DFT results

| crystal | space group | functional | average volume per atom [Å³ per atom] | measured |
|---|---|---|---|---|
| Al3Ge2ScSe2 | I4/mmm | PBEsol | 19.4 | - |
| NNbO | C2/m | PBEsol | 13.4 | NNbO (P21/c): volume = 10.65 Å³/atom (diffraction) |
| Al2FeRh3 | P4/mmm | r2SCAN | 13.3 | - |
| InNSr | P4/nmm | PBEsol | 20.3 | - |